Calculated properties

Zr$_2$Si (dizirconium silicide) (I4/mcm), Cr dopant on a Zr site, 6.25% Cr
functional: PBEsol+DMFT
largest lasting moment of a d shell in the paramagnet: 1.935 μB
largest instantaneous moment of a d shell: 2.923 μB

Tb$_2$O$_2$Te (terbium oxytelluride) (I4/mmm)
functional: DFT-PBEsol
volume: 18.7 Å³/atom
observed: volume = 19.32 Å³/atom (diffraction)

Y$_4$NbN$_5$ (I4), (110) surface, 5.3 Å film
functional: DFT-r2SCAN
work function: 2.50 eV

TlMnVCl$_6$ (P312), (11$\bar{2}$0) surface, 12.6 Å film
functional: DFT-PBEsol
magnetic moment: 0.78 μB/atom

Co2Ga3 (P-3m1), Hg substituting for Ga (11-fold site), 16.7% Hg
functional: vdW-DF2
density of states within about 0.4 eV of the Fermi level: 0.862 states/eV per atom

NbW3CN3 (Cm), Bi substituting for W (next to 1 C and 5 N), 1 in 9
functional: DFT-r2SCAN
substitution energy: 5.10 eV

Sr$_2$CaWN$_4$ (Pmn2$_1$)
functional: vdW-DF-C09
calculated widest gap near the Fermi level: 2.087 eV
calculated gap between filled and empty levels: 2.087 eV

Ta$_4$Ru (I4/m), (110) surface, 5.1 Å film
functional: DFT-PBEsol
work function: 4.21 eV

PdSiS$_3$ (C2/m)
functional: DFT (LDA)
hole mass (harmonic mean over directions): 1.254 m_e

BeZn$_3$Se$_4$ (I$\bar{4}$2m), (100) surface, 13.8 Å film
functional: HSEsol
ionization potential: 6.62 eV

AsP (P3m1), neutral As vacancy, 36-atom cell
functional: rVV10
mean outward shift of the defect site's first shell of neighbours: 0.014 Å
largest shift of a host atom: 0.106 Å

NbMo$_{17}$C$_9$ (Cm)
functional: DFT-r2SCAN
density of states within about 0.4 eV of the Fermi level: 0.601 states/eV per atom

L12 TiAl3 (Pm-3m)
functional: PET-OMat-S (machine-learned potential)
volume: 15.8 Å³/atom

SrLa$_3$Rh$_8$ (R3m)
functional: DFT-HSE06
density of states within about 0.4 eV of the Fermi level: 0.504 states/eV per atom

NaBa$_2$Sr$_2$Ta$_3$O$_{12}$ (Fmmm)
functional: DFT-HSE06
calculated band gap: 4.62 eV

Ca$_3$Sn (P6$_3$/m), neutral Sn vacancy, 24-atom cell, Ca-rich
functional: r²SCAN+D3(BJ)-ATM+SOC
remark: doubtful: it includes the strain energy of another functional's geometry
formation energy: 1.44 eV